Computed values

According to BEEF-vdW, Mn3Al2Si3O12 (Ia-3d) has a volume of 10.2 Å³ per atom. In experiments on it, the volume is 9.79 Å³/atom (261 K, diffraction).

According to optB88-vdW, kagome Fe3Sn2 has a longitudinal speed of sound of 4.67 km/s, a transverse speed of sound of 2.59 km/s and a Debye temperature of 339 K.

According to vdW-DF2, tetragonal SrC2 has a lattice constant a of 4.178 Å and a lattice constant c of 6.862 Å. Experimentally, it has a = 4.12, c = 6.69 Å (C11).

According to revPBE, ScCo2 (No. 227) has a magnetic moment of 0.62 μB per atom.

At the LDA level, NaCl-type SrTe shows a bulk modulus of 39 GPa. Measurements on it find a bulk modulus of 39.5 GPa (powder).

According to MS2, K2Mg(CO3)2 (No. 166) has a bulk modulus of 61 GPa. Experiment gives it a bulk modulus of 57 GPa (single crystal, synchrotron single-crystal XRD in a diamond-anvil cell).

At the optB88-vdW level, Mn2ZnAs2 (No. 164) shows a computed band gap of 0.00 eV.

At the PBE0 level, millerite (NiS) (No. 160) shows a lattice constant a of 9.879 Å and a lattice constant c of 3.154 Å. As measured, it has a = 9.616, c = 3.152 Å (millerite, 298 K, X-ray diffraction).

At the r2SCANh level, Cu3SbSe3 (Pnma) shows a volume of 20.8 Å³ per atom. Measurements on it find a volume of 20.70 Å³/atom (diffraction).

According to r2SCAN-L, tetragonal Na3SbS4 (No. 114) (remark: without LO-TO splitting) has a highest zone-center phonon of 384 cm⁻¹.

According to revTPSS, corundum-type Ti2O3 (R-3c) has a bulk modulus of 225 GPa. In experiments on it, the bulk modulus is 206 GPa (powder, synchrotron X-ray diffraction in a diamond anvil cell).

At the AM05 level, K2ZnSn2Se6 (No. 130) shows a formation energy of -0.71 eV per atom.

According to RPBE, δ-Ni2Si has a formation energy of -0.52 eV per atom. Measurements on Ni2Si (Pnma) find a formation enthalpy of -34.1 kcal/mol, or -0.493 eV/atom (orthorhombic, 298 K).

According to HSE06, langasite-type Ca3Ga3TaSi2O14 has a bulk modulus of 109 GPa.

At the r2SCAN+D4 level, PbFeO(BO3) (No. 62) shows a volume of 12.4 Å³ per atom. As measured, it has a volume of 12.43 Å³/atom (diffraction).

According to r²SCAN, AuCl3 (No. 14) has a computed band gap of 1.40 eV.

According to r2SCAN+D3, L12 Zr3Al has a spin moment of Zr of 0.00 μB.

According to HSE06, corrected for spin-orbit coupling, IrSb3 (No. 204) has a formation energy of -0.49 eV per atom. Experiment gives IrSb3 (Im-3) a formation enthalpy of -182 kJ/mol (powder, high-temperature direct synthesis calorimetry).

According to revPBE+D3, matlockite-type BiOI (remark: without LO-TO splitting) has a highest zone-center phonon of 427 cm⁻¹.

According to LAK, L12 Fe3Pt (No. 221) has a lattice constant a of 3.813 Å. Experimentally, it has a = 3.727 Å.

According to r²SCAN, YAH (YAlO3) has a volume of 11.8 Å³ per atom. When it is measured, the volume is 12.34 Å³/atom (diffraction).

At the vdW-DF-cx level, VCo3 (No. 194) shows a spin moment of V of 0.00 μB and a spin moment of Co of 0.00 μB.

At the revTPSS level, D023 HfAl3 shows a volume of 16.8 Å³ per atom.

According to PBEsol, Hf3Ge2 (P4/mbm) has a formation energy of -0.77 eV per atom.